{"formula": "alpha-BaHf(PO4)2", "xc": "r2SCAN", "shear modulus [GPa]": 38, "elastic modulus (E) [GPa]": 95}
{"formula": "2H-copper aluminum dioxide", "sg": "P6_3/mmc, #194", "xc": "HSE06", "calculated smallest valence-to-conduction band separation at the same k-point [eV]": 3.93}
{"formula": "hexagonal InGaO3", "sg": "P6_3/mmc, #194", "xc": "r²SCAN, harmonic", "r2SCAN frequency of the lowest optical mode at Γ (negative values denote imaginary frequencies) [cm-1]": 87, "highest optical phonon frequency at the Gamma point calculated with r2SCAN without LO/TO splitting [cm-1]": 674, "r2SCAN minimum phonon frequency ω_min over cell-doubling modes (< 0 if imaginary) [cm-1]": 52, "most negative vibrational frequency with the r2SCAN meta-GGA (0 if all frequencies are real) [cm-1]": 0, "maximum phonon energy ħω_max (r²SCAN) [cm-1]": 677, "mode-averaged phonon frequency ω_avg from the r2SCAN meta-GGA [cm-1]": 357.4}
{"formula": "YWB4", "sg": "Pbam, #55", "xc": "Meep, on r²SCAN+rVV10 with the gap of HSE06", "efficiency η of a metalens zone (λ = 365 nm) [%]": 13.4}
{"formula": "Hf3Ni4Ge4", "sg": "Immm, #71", "xc": "r2SCAN", "calculated band gap [eV]": 0.00}
{"formula": "SrGa2P2", "sg": "R-3m, #166", "xc": "G₀W₀@r²SCAN, with spin-orbit coupling where it matters, at 300 K", "G0W0 hole density-of-states effective mass [m0]": 0.21}
{"formula": "α-MnMoO4-type chromium(III) vanadate", "sg": "C2/m, #12", "case": "gap: own, wavelength: 400, thickness: 500", "xc": "r²SCAN+U with independent particles and r²SCAN+U's gap", "spread in the absorption edge across light polarizations [eV]": 0.12, "absorption coefficient at 400 nm [per μm]": 18.98, "maximum theoretical power conversion efficiency (PCE) of a solar absorber layer 500 nm thick [%]": 12.8, "high-frequency dielectric constant ε∞ in the independent-particle approximation": 5.89}
{"formula": "Co5Si2B", "sg": "I4/mcm, #140", "xc": "r²SCAN+DMFT at 600 K with a fixed double counting", "daylight transmittance of a 10 nm film of the metal from dynamical mean-field theory [%]": 30, "PM-phase bandgap Eg in the DMFT calculation of optical spectra [eV]": 0.0, "DMFT optical spectral weight below 0.5 eV relative to band theory [%]": 83, "DMFT absorption coefficient at 5000 nm [per μm]": 31.5, "5000 nm optical reflectivity within DMFT [%]": 86, "solar-weighted absorptance of a smooth, flat surface from dynamical mean-field theory [%]": 46.2}
{"formula": "CaCdSi2P4", "sg": "I-4, #82", "case": "(102) slab", "xc": "r2SCAN", "surface energy σ [J/m^2]": 0.72}
{"formula": "Sr3Mg7Ga4", "sg": "Immm, #71", "case": "(031) slab", "xc": "r2SCAN", "work function φ [eV]": 3.05}
{"formula": "Ta2N (tantalum heminitride)", "sg": "P-31m, #162", "xc": "r2SCAN", "unscreened plasma frequency ωp from the r²SCAN functional [eV]": 4.02, "ρ(300 K) for 8 nm × 8 nm wire from r2SCAN [μΩ cm]": 27.8, "phonon-limited resistivity at 77 K from the Ziman formula (r2SCAN) [μΩ cm]": 4.88, "Drude mean free time of electrons at 300 K from the r2SCAN functional [fs]": 10.3, "temperature coefficient of the phonon-limited resistivity at 300 K in r2SCAN [% per K]": 0.369, "resistivity anisotropy ρ_max/ρ_min": 2.18}
{"formula": "CrTi2O6", "sg": "C2/m, #12", "xc": "r²SCAN+U", "shear modulus [GPa]": 109, "elastic modulus (E) [GPa]": 281}
{"formula": "Ca7Tl2AlO2", "sg": "Cmmm, #65", "xc": "vdW-DF-cx", "ρ_calc [g/cm3]": 4.54, "decomposition energy (negative if stable) [meV per atom]": 25, "density of states at the Fermi energy [per eV per atom]": 0.37}
{"formula": "cubic barium metastannate", "sg": "Pm-3m, #221", "xc": "r2SCAN", "electron DOS mass [m0]": 0.20, "DOS effective mass md* for holes [m0]": 6.43, "minimum energy separation to the next conduction band for states near the CBM [eV]": 3.92, "effective electron mass mn* in the direction of lowest mass [m0]": 0.20, "maximum directional electron effective mass [m0]": 0.20, "energy separation between the CBM and the opposite-spin conduction band edge [eV]": 0.00, "measured": "BaSnO3 (cubic perovskite, Pm-3m): electron mass 0.19 m_e (film, 1.6e+19 carriers per cm³, n-type doped)"}
{"formula": "Nb2SiTe4", "sg": "P-1, #2", "xc": "HSE06", "calculated band gap [eV]": 0.37, "measured": "Nb2SiTe4 (monoclinic layered, P21/c): band gap 0.39 eV (77 K, scanning tunnelling spectroscopy)"}
{"formula": "scheelite-type lutetium vanadate", "xc": "Boltzmann equation in r²SCAN", "Wigner coherence term as a fraction of the total lattice thermal conductivity at 300 K (r2SCAN, Boltzmann transport) [%]": 5.73, "ratio of maximum to minimum directional lattice thermal conductivity at 300 K from the Boltzmann transport equation with the r2SCAN functional": 1.24, "lattice thermal conductivity along the least conductive direction at 300 K (BTE, r2SCAN) [W/(m K)]": 5.42, "r2SCAN BTE mode-averaged phonon linewidth normalized by frequency at 300 K [%]": 1.81, "average κL at 300 K (BTE, r2SCAN) [W/(m K)]": 6.30, "r2SCAN orientationally averaged lattice thermal conductivity κ_lat for 20 nm grains at 300 K [W/(m K)]": 2.92, "measured": "LuVO4 (I41/amd): thermal conductivity 8 W/(m K) (single crystal, along c, undoped, approximate literature average)"}